Computed values

[PBEsol] Al7NP6 (No. 119), lattice parameters set to Ga7NP6 values (remark: without LO-TO splitting): highest zone-center phonon = 521 cm-1
[PBEsol] Ti2InN (R3m) (remark: without LO-TO splitting): highest zone-center phonon = 593 cm-1
[GAM] NaLi2Nb3O6 (Cm) (remark: without LO-TO splitting): highest zone-center phonon = 600 cm-1
[PET-MAD-S 1.6 (machine-learned potential)] Mo2TiZrSi4 (No. 6) (remark: doubtful: it relaxed to a cell whose proportions differ from the given one's by over 8%; without LO-TO splitting): highest zone-center phonon = 452 cm-1
[HSE06] GaNi2Y2 (No. 71), ε_biax = +1.5% in the (001) plane, all other strains zero (remark: without LO-TO splitting): highest zone-center phonon = 181 cm-1
[r2SCAN] Zn3Mg2SSe4 (No. 160), biaxially strained by -0.8% in the (10-10) plane (remark: without LO-TO splitting): highest zone-center phonon = 342 cm-1
[HISS+SOC] Cu2MgSiS3Se (No. 8) (remark: without LO-TO splitting): highest zone-center phonon = 527 cm-1
[PET-OMat-S (machine-learned potential)] Sr2MnO2Cl2 (I4/mmm) (remark: without LO-TO splitting): highest zone-center phonon = 499 cm-1
[PET-OMAD-S (machine-learned potential)] TiZn2Al (P4/mmm) (remark: without LO-TO splitting): highest zone-center phonon = 330 cm-1
[PET-OMat-S (machine-learned potential)] ZrZn2Si (P4/mmm) (remark: without LO-TO splitting): highest zone-center phonon = 302 cm-1
[PET-OMAD-S (machine-learned potential)] GaAl3PAs3 (No. 160) (remark: without LO-TO splitting): highest zone-center phonon = 428 cm-1
[r2SCAN] Hg3Mg3Se5Te (No. 156) (remark: without LO-TO splitting): highest zone-center phonon = 298 cm-1
[PET-OMat-S (machine-learned potential)] ScLuAsTe (No. 160) (remark: without LO-TO splitting): highest zone-center phonon = 232 cm-1
[r2SCAN] 3R-copper(I) gallium oxide, +0.8% [0001] uniaxial strain (remark: without LO-TO splitting): highest zone-center phonon = 714 cm-1 [experiment: unstrained CuGaO2 (rhombohedral delafossite, R-3m): highest zone-centre phonon = 729 cm⁻¹ (Raman spectroscopy)]
[HSE06] Pb2Sn2Se2TeS (Cm), +1.6% uniaxial strain along [010], other dimensions held (remark: without LO-TO splitting): highest zone-center phonon = 178 cm-1
[HSE06] brookite (titanium(IV) oxide), shear strain of +6.75% between the [100] and [001] directions (remark: without LO-TO splitting): highest zone-center phonon = 888 cm-1 [experiment: unstrained TiO2 (rutile, P42/mnm): highest zone-centre phonon = 826 cm⁻¹ (B2g, highest Raman-active mode)]
[PBEsol] AlPdSb (No. 216) (remark: without LO-TO splitting): highest zone-center phonon = 209 cm-1
[MACE-MPA-0+D3(BJ) (machine-learned potential)] kesterite-type CZGeS, biaxially strained by -3% in the (110) plane (remark: without LO-TO splitting): highest zone-center phonon = 383 cm-1
[r2SCAN] BiZnP (No. 24) (remark: without LO-TO splitting): highest zone-center phonon = 332 cm-1
[PBEsol] CaCd2ZnSe4 (R3m), at 4 GPa (remark: without LO-TO splitting): highest zone-center phonon = 282 cm-1
[r2SCAN] SrBaSe2O6 (No. 148), uniaxial ε_[1-100] = +1.5%, ε_⊥ = 0 (remark: without LO-TO splitting): highest zone-center phonon = 790 cm-1
[BEEF-vdW] Na2HgS2 (I4/mmm) (remark: without LO-TO splitting): highest zone-center phonon = 344 cm-1
[PBEsol] PbCo4Mn3 (No. 139) (remark: without LO-TO splitting): highest zone-center phonon = 287 cm-1
[PBEsol] GaLa2Si3 (No. 25) (remark: without LO-TO splitting): highest zone-center phonon = 402 cm-1